AgTa2Sb3 (P-4m2) / r2SCAN / density of states within about 0.4 eV of the Fermi level: 0.472 states/eV per atom
guanajuatite (Bi$_{2}$Se$_{3}$), (001) facet, d$_{slab}$ = 11.4 Å / PBE / ionization potential: 5.52 eV
CdZnSSe (Pmm2), under +0.75% of biaxial strain in the (100) plane ({100} on the underlying tetragonal axes) / PBE / theoretical widest gap near the Fermi level: 0.947 eV / theoretical gap between filled and empty levels: 0.947 eV [measured: Cd0.5Zn0.5S0.5Se0.5 (wurtzite, P63mc): band gap 2.45 eV (film, 300 K, optical transmission)]
ordered Hf$_{0.5}$Zr$_{0.5}$H$_{2}$ (Imma), point defect O$_\text{i}$[0], 24 atoms per supercell, pure elements as reference / r2SCAN (remark: doubtful) / formation energy: -3.20 eV